Crystal & Symmetry & Case & measured & Theory & Remark & Result \\
\hline
Lu2Si2O7 & P43212, #96 & - & - & DD-r²SCANH with spin-orbit coupling & - & difference between the lowest direct and fundamental band gaps (E_dir − E_g) in DD-r2SCANH 0.12 eV \\
TlYTeSe & R3m, #160 & point defect H(i) & - & the study of a defect (r²SCAN+rVV10, against HSE06's band edges) & - & formation energy of the defect with the Fermi level at mid-gap, under growth conditions that favour it 1.06 eV \\
Sr3MgCdSb2Te2(11-20) & P3m1, #156 & - & - & r²SCAN+rVV10 & - & surface energy 0.71 J m⁻² \\
NaGdZn6Ni8(CN)32 & I-4, #82 & - & - & DFT (r2SCAN) & - & ρ_calc 2.09 g cm⁻³; energy relative to competing phases 275 meV per atom; cohesive energy 5.46 eV per atom \\
Be2InSi2N5(101) & C2, #5 & - & - & DFT (r2SCAN) & - & ionization potential (IP) 5.54 eV \\
AgBiS2(001) & Pnma, #62 & - & - & r²SCAN+rVV10 & - & surface energy 0.38 J m⁻² \\
CsGdOs4Si2As2 & P4/mmm, #123 & - & - & DFT (r2SCAN) & - & area-averaged γ of the equilibrium crystal shape (ECS) 0.72 J m⁻²; proportion of the equilibrium particle surface occupied by the dominant facet type 67 %; flatness of the Wulff construction 4.42; elongation of the equilibrium crystal shape 1; Wadell sphericity of the Wulff polyhedron 0.66; 5 nm particle formation energy -0.322 eV per atom \\
CoNi2Pt7(001) & P2/m, #10 & - & - & DFT (r2SCAN) & on (001), next to Pt & activation barrier E_a for dissociative adsorption of H2O(g) calculated with the r2SCAN functional 0.76 eV; H2O dissociation barrier relative to the adsorbed molecule at the r2SCAN level 1.08 eV; DFT-r2SCAN transition-state energy for bond cleavage in H2O 0.76 eV; E_ads(dissociated H2O, adjacent fragments, r2SCAN) 0.58 eV \\
LiCdInI3Br & Pnma, #62 & - & - & DFT (r2SCAN) & - & B_0 12 GPa \\
BaSnS2 & P21/c, #14 & point defect In(Sn) & - & the study of a defect (r²SCAN, against HSE06's band edges) & - & formation energy of the defect with the Fermi level at mid-gap, under growth conditions that favour it 0.71 eV \\
NiSnTeO6 & P-31c, #163 & - & - & hybrid DFT (HSE06) & the magnetic order is undecided & site magnetic moment (max.) 1.71 Bohr magnetons; magnetization 0.00 T; lowest energy among non-FM spin configurations, referenced to FM 0.0 meV per magnetic atom \\
Co2Pt7 & P-31m, #162 & - & - & DFT (r2SCAN) & - & mean atomic volume 14.6 Å³ per atom \\
Th3PaAl8 & P6/mmm, #191 & - & - & DFT (r2SCAN) & the magnetic order is undecided & net magnetic moment μ 0.09 μB/atom \\
GdAl23GeSi5O48 & Pm, #6 & - & - & DFT (r2SCAN) & - & cohesive energy 6.36 eV per atom \\
ordered Mg0.6Hg0.4BeF4 & Fddd, #70 & - & - & hybrid DFT (HSE06) & - & theoretical direct band gap 6.18 eV \\
BaSi & Cmcm, #63 & - & volume 30.97 Å³/atom (diffraction) & r²SCAN+rVV10 & - & mean atomic volume 31.1 Å³ per atom \\